Formula; Symmetry; Case; experiment; Theory; Remark; Highest phonon wavenumber at q = 0 (without LO–TO splitting) [cm^-1]
rhombohedral CdGaInO₄; R3m; with the lattice vectors of InGaZnO₄; -; DFT (PBE); without LO-TO splitting; 679
Janus SnSSe; P3m1; +2.4% biaxial strain in the (0001) plane, other dimensions held; -; PBE+D3(BJ); without LO-TO splitting; 290
Pb2SnSeTe2; P-3m1; -; -; DFT (PBE); without LO-TO splitting; 132
orthorhombic InS; Pnnm; -; highest zone-centre phonon 317.6 cm⁻¹ (single crystal, 300 K, Raman scattering); DFT (PBEsol); without LO-TO splitting; 320
trigonal Ga₃InN₆Sb₂; P31m; -; -; PET-OMat-S (machine-learned potential); without LO-TO splitting; 659
tetragonal NiSi₂Ti; P4/mmm; -; -; DFT (PBEsol); without LO-TO splitting; 411
trigonal HgS₂Zn; P3m1; +1% (10-10) biaxial strain; -; PBE+D3(BJ); without LO-TO splitting; 324
tetragonal As₂BGa; P-4m2; -; -; DFT (PBE); without LO-TO splitting; 593
tetragonal AlCo₂Ti; P4/mmm; uniaxial [001] strain of -2.4%, laterally clamped; -; DFT (PBEsol); without LO-TO splitting; 433
cubic AlAu₂Mn; Fm-3m; -; -; PET-OMat-S (machine-learned potential); without LO-TO splitting; 199
trigonal AgPtSn₂; P-3m1; -; -; PET-OMat-S (machine-learned potential); without LO-TO splitting; 169
orthorhombic Ca₂NbO₆Sc; Pmm2; -; -; MACE-MPA-0+D3(BJ) (machine-learned potential); without LO-TO splitting; 786
orthorhombic AgAl₄Ir₂Ni; Cmmm; -; -; SevenNet-0 (machine-learned potential); without LO-TO splitting; 364
cubic AlCaO₆SrTa; F-43m; -; -; PET-OMat-S (machine-learned potential); without LO-TO splitting; 860
tetragonal HfO₉Sr₃Zr₂; P4/mmm; -; -; SevenNet-0 (machine-learned potential); without LO-TO splitting; 783
tetragonal Cd₂SSe; P-4m2; -2% strain applied along the [100] axis; -; Stillinger-Weber (force field); without LO-TO splitting; 369
GeSi5; P2/m; at 1 GPa; -; DFT (PBEsol); without LO-TO splitting; 508
rhombohedral MgO₃Zn₂; R3; P = 10 GPa; -; DFT (PBEsol); without LO-TO splitting; 621
gamma-CuI; F-43m; at 2 GPa; CuI (zinc blende (gamma), F-43m) at ambient pressure: highest zone-centre phonon 133.3 cm⁻¹ (single crystal, 10 K, first-order Raman scattering); DFT (PBE); without LO-TO splitting; 141
tetragonal CaLa; P4/mmm; -; -; DFT (r2SCAN); without LO-TO splitting; 151
rhombohedral Al₃LuO₆; R3; with the lattice vectors of GaAl₃O₆; -; MACE-MPA-0 (machine-learned potential); without LO-TO splitting; 809
Mg3CdO4; Pm-3m; at 1.5 GPa; -; DFT (PBEsol); without LO-TO splitting; 576
hexagonal close-packed titanium; -; -1% (0001) biaxial strain; -; MACE-MPA-0 (machine-learned potential); without LO-TO splitting; 121
rhombohedral GaInSe₂; R3m; -; -; PET-MAD-S 1.6+D3(BJ) (machine-learned potential); without LO-TO splitting; 267
rhombohedral MoSTe; R3m; uniaxial [1-100] strain of +2%, laterally clamped; -; PET-OMat-S+D3(BJ) (machine-learned potential); without LO-TO splitting; 419
rhombohedral Al₃N₇Sc₃Y; R3m; -; -; PET-OMAD-S (machine-learned potential); without LO-TO splitting; 711
HfSiO4; I41/amd; -; highest zone-centre phonon 1022 cm⁻¹ (powder, Raman spectroscopy); DFT (PBE); without LO-TO splitting; 979
In2SbP; P-4m2; -; -; WC; without LO-TO splitting; 279
CdSe; Fm-3m; -; CdSe (P63mc): zone-centre TO phonon 5.13 THz; DFT (PBE); without LO-TO splitting; 81
trigonal HfN₂Nb; P-3m1; -; -; SevenNet-0 (machine-learned potential); without LO-TO splitting; 590
trigonal Al₂AsBi; P3m1; -; -; PBEsol+D3; without LO-TO splitting; 358
Sb2AlP3; P-6m2; -; -; MACE-MPA-0 (machine-learned potential); without LO-TO splitting; 303